First-principles data

In₂Pb [Fm3̄m]
functional: WC+SOC
remark: doubtful
density of states within about 0.2 eV of the Fermi level: 0.264 states/eV per atom

Cd2La3YO8 [Amm2]
functional: PBEsol
onset of strong absorption (10 per μm): 3.759 eV
reflectance at 589 nm: 17.15 %
refractive index at 589 nm: 2.414
extinction coefficient at 589 nm: 0.005
refractive index at 193 nm: 2.260
extinction coefficient at 193 nm: 1.382

CdHgTe₈Zn₆ [Cm], +3% uniaxial strain along [010], other dimensions held
functional: PBEsol
hole mass (harmonic mean over directions): 0.175 m_e
energy relative to the unstrained cell: 5.511 meV/atom
uniaxial stress, positive in tension: 2.071 GPa

tetragonal N₃Nb₄, +0.75% uniaxial strain along [110]
functional: PET-OMat-S (machine-learned potential)
energy relative to the unstrained cell: 0.643 meV/atom
uniaxial stress, positive in tension: 2.183 GPa

NbRu₂Zn [Fm3̄m]
functional: vdW-DF-cx
bulk modulus: 241 GPa

As₂Cd₂GeP₂Sn [C2]
functional: PET-OMat-S (machine-learned potential)
formation energy: -0.1 eV per atom

Al₄Rh₂Ru [R3m]
functional: HSE06
volume: 14 Å³ per atom

Y2Ru2O7 [Fd-3m], -3% biaxial strain in the (001) plane, other dimensions held
functional: PBEsol
density of states within about 0.4 eV of the Fermi level: 0.653 states/eV per atom
spin polarisation near the Fermi level: -12.14 %
largest spin moment on one atom: 0.260 μB
experimental value: unstrained Y2Ru2O7 (Fd-3m): ordered moment = 1.36 μB (for Ru, roughly, by neutron scattering)

Au₂Fe₃Ho [P6/mmm], on the lattice of HoFe3Cu2
functional: MVS
net magnetic moment: 1.9 μB per atom

AgO₇ScV₂ [C2]
functional: MN12-SX
calculated smallest direct gap: 3.725 eV

InGa5N3As3 [Pmm2]
functional: SevenNet-0 (machine-learned potential)
formation energy: -0.1 eV per atom

Al₃Co₂Cu [I4/mmm], +2.25% shear strain between [100] and [001]
functional: HISS
calculated band gap: 0.0 eV

Rh5Pt [P-62m]
functional: HSE12s
volume: 14 Å³ per atom

AlGa₅N₃P₃ [Cm]
functional: r2SCAN
remark: doubtful: it includes the strain energy of another functional's geometry
formation energy: -0.5 eV per atom

S₆Sn₂W [C2/m], +1% uniaxial strain along [010]
functional: r2SCAN+rVV10
density of states within about 0.2 eV of the Fermi level: 0.455 states/eV per atom
energy relative to the unstrained cell: 0.619 meV/atom
uniaxial stress, positive in tension: 1.098 GPa

ScFeNiGe2 [I-4m2]
functional: SevenNet-0 (machine-learned potential)
formation energy: -0.5 eV per atom